Computed values

According to r2SCAN+D3(BJ), HfZrSnS6 (P312) (on the lattice of HfZrSnSe6) (remark: without LO-TO splitting) has a highest Γ-point phonon frequency of 307 cm^-1.
According to r2SCAN meta-GGA, BrClF$_{2}$Sr$_{2}$ (P4mm) has an atomic volume of 21.0 A^3/atom.
According to DFT (PBEsol), O$_{2}$Si (I4$_{1}$/amd) (remark: without LO-TO splitting) has a highest Γ-point phonon frequency of 923 cm^-1. Experimentally, O2Si (rutile (stishovite), P42/mnm) has a highest zone-centre phonon of 967 cm⁻¹ (Raman scattering).
At the HSE06 hybrid DFT level, AlCuPd$_{2}$ (I4/mmm) shows an average DOS within approximately ±0.2 eV of the Fermi level of 0.189 states/eV per atom and an average Fermi velocity of 12.56 10⁵ m/s.
At the PET-OMAD-S (machine-learned potential) level, MgBeSbH (P3m1) (remark: without LO-TO splitting) shows a highest Γ-point phonon frequency of 1599 cm^-1.
At the DFT (PBEsol) level, chalcopyrite As$_{2}$CdGe (+1.5% uniaxial strain along [110]) (remark: without LO-TO splitting) shows a highest Γ-point phonon frequency of 258 cm^-1. Experimentally, unstrained As2CdGe (I-42d) has a highest zone-centre phonon of 273.7 cm⁻¹ (room-temperature micro-Raman).
According to DFT-LDA, Rh2Ni2Mg3In (Fmmm) has an atomic volume of 14.0 A^3/atom.
According to SCAN, BaMgSr$_{2}$ (Fm-3m) (remark: doubtful) has an average DOS within approximately ±0.2 eV of the Fermi level of 0.823 states/eV per atom and an average Fermi velocity of 3.285 10⁵ m/s.
At the SevenNet-0 (machine-learned potential) level, FeHf$_{3}$Mn$_{2}$Sb$_{6}$ (P-31m) shows a formation energy per atom of -0.26 eV/atom.
At the N12 level, F$_{6}$MnSr (R-3m) shows an average electron effective mass of 5.18 m_0.
According to DFT (PBEsol), MnGaGe (P4/nmm) (+2.25% shear strain between [110] and [001]) has an average DOS within approximately ±0.2 eV of the Fermi level of 0.646 states/eV per atom, a spin polarization near E$_{F}$ of -54.19 %, a maximum atom-resolved spin moment of 1.772 μ_B, an energy difference ΔE with respect to the unstrained lattice of 1.867 meV per atom and a shear stress of 1.839 GPa. In the lab, unstrained MnGaGe (Cu2Sb type, P4/nmm) shows an ordered moment of 1.66 μB (for Mn, M(I) site).
At the r2SCAN meta-GGA level, Co4Pt2Ni2AlSi3 (Fmm2) shows a formation energy per atom of -0.27 eV/atom.